Computed values

## CoAl (No. 194)
PBEsol results
net magnetization: 0.34 μB/atom

## CdHgPCl (No. 25), +2.4% biaxial strain parallel to (010), zero out-of-plane strain
r2SCAN+rVV10 results
remark: doubtful
m_h* (harmonic average over directions): 0.504 m0

## MgZnO₂ (No. 160), (0001) biaxial strain, ε = -2.4%
PBEsol results
ε_zz (z normal to the (0001) plane): 1.824 %

## HfZrC2 (P4/mmm), -1.5% uniaxial strain along [100]
PET-OMAD-S (machine-learned potential) results
remark: without LO-TO splitting
highest phonon wavenumber at q = 0 (without LO–TO splitting): 546 cm^-1

## Ga₂Al₃P₂As₃ (No. 44), -3% biaxial strain parallel to (100), zero out-of-plane strain
PET-OMAD-S+D3(BJ) (machine-learned potential) results
strain energy: 23.19 meV per atom
mean in-plane stress (negative in compression): -6.239 GPa

## AlBN₂ (No. 156)
PBEsol results
lowest ω_opt(Γ) (< 0 if imaginary): 301.5 cm^-1
orientationally averaged electronic relative permittivity ε_r,∞: 4.940

## NbCrCSi (P4/mmm)
MACE-MPA-0 (machine-learned potential) results
G_H: 54.01 GPa
Young's modulus (Voigt–Reuss–Hill average): 141.6 GPa
c11: 321.0 GPa
c12: 226.4 GPa
c13: 5.26 GPa
c33: 169.5 GPa

## Ta₂CrC₃ (No. 71), (001) biaxial strain, ε = -2%
MACE-MPA-0 (machine-learned potential) results
strain energy: 14.34 meV per atom
mean in-plane stress (negative in compression): -11.43 GPa

## TaRuCo2 (P4/mmm), +3% shear strain between [001] and [110]
LAK results
N(E) within ~0.2 eV of E_F: 0.844 states/eV per atom
mean Fermi velocity ⟨v_F⟩: 3.369 10⁵ m/s
strain energy: 6.432 meV per atom
shearing stress (τ): 5.207 GPa

## Rb₂Te (No. 225), in the K₂Te lattice
PET-OMat-S (machine-learned potential) results
G_H: 5.68 GPa
Young's modulus (Voigt–Reuss–Hill average): 15.53 GPa
c11: 27.82 GPa
c12: 15.34 GPa
c44: 5.33 GPa
polycrystalline Poisson's ratio ν (Hill average): 0.367

## K₅NaTe₃ (No. 189)
r2SCAN+D3(BJ) results
remark: doubtful: it includes the strain energy of another functional's geometry
heat of formation: -1.04 eV per atom

## face-centered cubic Ru
PBE results
volume: 13.8 Å³/atom
expt.: Ru (P63/mmc): volume 13.57 Å³/atom (diffraction)

## CuSn₄As₃ (No. 187)
SCAN results
N(E) within ~0.2 eV of E_F: 0.457 states/eV per atom

## monoclinic BaBiO₃ (No. 12), (100) biaxial strain, ε = +1%
PET-OMAD-S (machine-learned potential) results
volume: 16.6 Å³/atom
expt.: unstrained BaBiO3 (C2/m): volume 16.51 Å³/atom (diffraction)

## LiBiTe₂ (No. 166)
PW91 results
m_h* (harmonic average over directions): 0.795 m0
c11: 63.96 GPa

## Mg₃Y₂As₄ (No. 215)
PBE results
m_h* (harmonic average over directions): 0.488 m0

## alpha-GeTe, P = 1.5 GPa
MACE-MPA-0 (machine-learned potential) results
volume: 27.2 Å³/atom
expt.: GeTe (Fm-3m) at ambient pressure: volume 26.81 Å³/atom (diffraction)

## HfZrO₄ (No. 59), (001) biaxial strain, ε = +2.4%
PBE results
unit cell dimension a: 3.692 Å
b lattice parameter: 3.692 Å
c: 10.42 Å
crystal density: 7.803 g/cm³
mean nearest-neighbour (NN) spacing: 2.095 Å
shortest Hf nearest-neighbour distance: 2.090 Å

## Zr₂CN (No. 166)
LDA results
N(E) within ~0.2 eV of E_F: 0.254 states/eV per atom
mean Fermi velocity ⟨v_F⟩: 8.295 10⁵ m/s

## Al3GaSb2As2 (Fmm2), +0.8% biaxial strain in the (001) plane
PBE results
volume: 27.0 Å³/atom

## diamond (C), P = 2 GPa
GW (G0W0 from PBE) results
calculated E_gap: 5.49 eV
expt.: C (diamond, Fd-3m) at ambient pressure: band gap 5.4 eV (298 K)

## Co₂GeSi (No. 123)
PBE results
volume: 11.8 Å³/atom

## TaW₂SiGe₅ (No. 8)
PET-MAD-S 1.6 (machine-learned potential) results
volume: 15.1 Å³/atom

## CuGaAl (Pmmm)
PET-OMAD-S (machine-learned potential) results
heat of formation: -0.01 eV per atom